Computed values

HSE06 predicts that NbOClF [C2] has a computed smallest direct band-gap energy Eg,dir of 1.95 eV.

r²SCAN predicts that NaAu4Ga4 [I422] has a density ρ of 9.68 g cm⁻³, an energy relative to competing phases of -19 meV per atom, a cohesive energy (E_coh) of 3.21 eV atom⁻¹ and a Fermi-level density of states of 0.16 per eV per atom.

the Bethe-Salpeter equation (on r²SCAN's bands) gives SrSnF₄ [P4/nmm] an Eb^BSE (lowest singlet exciton) of 0.976 eV, an energy of the first bright exciton relative to the lowest singlet exciton of 0.000 meV, a total oscillator strength f_tot of the first bright exciton of 7.54 per nm³, an oscillator strength f of the lowest-energy bright exciton, maximized over light polarization of 11.3 per nm³ and an energy of the lowest singlet exciton relative to the lowest triplet of 611.7 meV.

r²SCAN gives MgIn₂S₄ [I-4] a density ρ of 3.54 g cm⁻³. Experiment gives MgIn2S4 (spinel, Fd-3m) a density of 4.132 g/cm³ (X-ray density).

r²SCAN+rVV10 predicts that orthorhombic MgSiN2 [Pna21] (temperature: 300) has a lattice thermal conductivity along the most conductive direction at room temperature (BTE, r2SCAN) of 62.80 W/m·K, an average lattice thermal conductivity κL at room temperature without isotope scattering (Boltzmann transport equation, r2SCAN) of 62.16 W/m·K, a four-phonon contribution to the total scattering rate of heat-carrying phonons at room temperature (BTE, r2SCAN) of 2 % and a Λ50 at room temperature (phonon BTE, r2SCAN) of 218.1 nm.

r²SCAN gives V₂OsSi₂ [P4/mbm] a net spin moment of 0.00 μB per atom.

HSE06 gives YScCl₃ [C2/m] a computed smallest direct band-gap energy Eg,dir of 1.26 eV.

r²SCAN+rVV10 gives LiC5O4N2H3·H2O [P1] a mean atomic volume of 9.1 Å^3/atom. When it is measured, the volume is 9.52 Å³/atom (110 K, diffraction).

r²SCAN predicts that LaTc₂Si₂ [I4/mmm] (remark: the magnetic order is undecided) has a net spin moment of 0.00 μB per atom.

HSE06 gives PdGe2Se2 [R-3] a computed energy gap of 0.00 eV.

BEEF-vdW predicts that Ca₆N [P-3m1] has a density ρ of 1.78 g cm⁻³ and a Fermi-level density of states of 0.96 per eV per atom.

r²SCAN+rVV10 with independent particles and HSE06's gap, at long wavelengths predicts that Ba₂HfS₄ [I4/mmm] has a zero-frequency birefringence at the independent-particle level of 0.031 and a static refractive index in the independent-particle approximation of 2.47.

a learned potential, quasi-harmonic to first order, on a structure that the potential relaxed and DFT didn't gives LaRu₂Si₂ [I4/mmm] a thermal expansion coefficient along the c axis at room temperature from a machine-learned potential of 12.2 ppm/°C.

r²SCAN predicts that Hf3Zr3RuBi2 [P-62m] has a net spin moment of 0.00 μB per atom.

r²SCAN gives Y₃Sc₃ReTe₂ [P-62m] a ΔEf of -0.79 eV atom⁻¹.

r²SCAN gives langasite-type La₃Ga₅SnO₁₄ an electron effective mass of 0.43 m_0.